DFT results

r2SCAN+rVV10 gives silver aluminum disulfide (AgAlS2) (P3m1, No. 156) a formation energy of -0.85 eV per atom.
r2SCAN+DMFT at 600 K predicts that BaPbMnReO6 (Imm2) (double counting: following, bands: r2scan, kelvin: 600) (remark: with mostly assumed scattering) has a paramagnet's power factor at 600 K by DMFT of 0.6 μW/(cm K²) and a paramagnet's electronic thermal conductivity at 600 K by DMFT of 2.5 W/(m K).
HSE06 with spin-orbit coupling where it matters, over all directions gives InSiPSe (P63mc, No. 186) an electron effective mass of 0.37 electron masses.
HSEsol gives CoAlB2O6 (R-3, No. 148) a calculated least direct gap of 4.40 eV, a density of 4.41 g/cm³ and an energy above competing phases of 34 meV/atom.
r2SCAN+rVV10 predicts that BaSn3S4 (barium tin sulfide) (Pm, No. 6) has a density of 4.89 g/cm³, an energy above competing phases of 43 meV/atom and a cohesive energy of 4.11 eV/atom.
r2SCAN meta-GGA predicts that karrooite (magnesium dititanate) (Cmcm, No. 63) (remark: without LO-TO splitting) has a highest zone-center phonon of 790 cm⁻¹. When MgTi2O5 (Cmcm) is measured, the highest zone-centre phonon is 784 cm⁻¹ (at room temperature, by Raman spectroscopy, on a powder).
r2SCAN+rVV10 predicts that ZrBiYO4Se (R3m, No. 160) has a magnetic moment of 0.00 μB per atom.
r2SCAN+U predicts that LiCuO2 (lithium copper oxide) (I41/amd, No. 141) has a mean linear thermal expansion at 300 K in the full quasi-harmonic approximation by r2SCAN+U of 17.6 10⁻⁶/K and a share of the positive part of the expansion at 300 K that modes with a negative Grüneisen parameter cancel, by r2SCAN+U of 0.00 %.
a symmetry test for piezoelectricity predicts that LiHoMgWN4 (P21/c) has a largest harvesting figure e31,f²/ε of 0.0 GPa, a hydrostatic piezoelectric coefficient of 0.0 pC/N, a largest piezoelectric shear coefficient of 0.0 pC/N and a largest coupling of a shear thickness vibration of 0.0 %.
r2SCAN+rVV10 predicts that the (105) surface of Zr2TiGeO8 (I-4) has a surface energy of 1.69 J/m².
fully quasi-harmonic phonons in HSE06 (with r2SCAN's k-mesh correction) predicts that La2ThSi6CN10 (Cmm2) has a mean linear thermal expansion at 300 K in the full quasi-harmonic approximation by HSE06 of 3.4 10⁻⁶/K.
r2SCAN+rVV10 gives KB18N21 (Pm, No. 6) a shear modulus of 77 GPa and a Young's modulus of 188 GPa.
r2SCAN meta-GGA gives the (100) face of Bi8Zr3Ti5O28 (bismuth zirconium titanium oxide) (P1, No. 1) a surface energy of 0.85 J/m².
r2SCAN meta-GGA gives KCs3Si4As4Te4 (P-43m, No. 215) a magnetic moment of 0.00 μB per atom.
r2SCAN+rVV10 predicts that Au2Sb2TeSe (P-1, No. 2) has a density of 8.98 g/cm³, an energy above competing phases of 10 meV/atom and a cohesive energy of 3.17 eV/atom.
r2SCAN meta-GGA gives orthorhombic lead hafnium oxide (Pbam, No. 55) (temperature: 300) a lattice thermal conductivity along c at 300 K by the Boltzmann equation in r2SCAN of 1.16 W/(m K).
HSE06 hybrid DFT predicts that PbSe3 (lead selenide) (P21/m, No. 11) has a rate at which polar phonons scatter whichever carriers they scatter less of 32.7 per ps.
r2SCAN meta-GGA predicts that a TiGe3O8(110) slab (Cmmm, No. 65) has a surface energy of 1.08 J/m².
r2SCAN meta-GGA gives ScTi2N3 (scandium titanium nitride) (P-3m1, No. 164) a volume of 10.0 Å³ per atom.
anisotropic Eliashberg theory in r2SCAN predicts that Y4Ni3Zn intermetallic (Pmm2, No. 25) has a superconducting temperature by anisotropic Eliashberg theory in r2SCAN, with any correction for spin-orbit coupling of 0.5 K.
r2SCAN+U gives rutile (titania) a calculated band gap of 2.38 eV. Experimentally, it has a band gap of 3.05 eV (rutile, crystalline).
HSE06 hybrid DFT predicts that RhBO3 (R-3c, No. 167) has a calculated least direct gap of 3.28 eV, a calculated band gap with spin-orbit coupling of 3.19 eV, a density of 6.03 g/cm³ and an energy above competing phases of -57 meV/atom.
r2SCAN meta-GGA predicts that Be3MgGe4S8Cl8 (Cc, No. 9) has a formation energy of -1.07 eV per atom.
DFT (PBEsol) predicts that the (102) face of ScTiRu2 intermetallic (P4/mmm, No. 123) has a surface energy of 2.47 J/m².
r2SCAN, harmonic predicts that Fe2Co7Al2B8 (Imm2) has a top of the phonon spectrum by r2SCAN of 825 cm⁻¹, a lowest phonon among the waves that double the cell (negative if imaginary) by r2SCAN of 37 cm⁻¹, a ratio of the lowest phonon gap's upper edge to its lower (1 if there is no gap) by r2SCAN of 1.08 and a harmonic heat capacity per volume at 298 K by r2SCAN of 3.6 MJ/(m³·K).
DFT (PBEsol) gives LiSc2O3 (lithium scandium oxide) (P-3m1, No. 164) a logarithmic mean energy of the phonons that couple of 21.3 meV, a London penetration depth without defects of 75 nm, a coherence length without defects of 22 nm, a spread of the superconducting gap over the Fermi surface of 54 % and a product of λ and the phonons' mean square energy of 806 meV².
r2SCAN meta-GGA predicts that BaSrSiO3(CN2) (R3c) has a volume of 17.3 Å³ per atom.
HSE06 hybrid DFT predicts that γ-manganese monosulfide has a calculated least direct gap of 3.93 eV.
HSE06 hybrid DFT predicts that Ra7ThB6O18 (R-3, No. 148) has a calculated least direct gap of 5.36 eV and a calculated band gap with spin-orbit coupling of 5.26 eV.
the Bethe-Salpeter equation for an X-ray absorption spectrum (on r2SCAN's bands) gives alpha-tungstic oxide (P4/nmm, No. 129) (remark: at one of O's 2 sites) a cross-section at the first peak of the O K edge by the Bethe-Salpeter equation of 1.65 Mb.
r2SCAN meta-GGA gives the (111) face of bismuth(III) telluride (Bi2Te3) (Fddd, No. 70) an ionization energy of 5.42 eV. In the lab, Bi2Te3 (R-3m) shows an ionisation energy of 5.3 eV (photoemission threshold).
r2SCAN meta-GGA gives Ga4Sb3P (I-42m, No. 121) a magnetic moment of 0.00 μB per atom.